{"compound": "In2Al5GaTe3SeS4", "space_group": "Cm", "method": "rVV10", "volume [Å³/atom]": 27.3}
{"compound": "O3-cobalt dioxide", "method": "r²SCAN+D3(BJ)", "volume [Å³/atom]": 9.8, "experiment": "CoO2 (Cm): volume 10.12 Å³/atom (diffraction)"}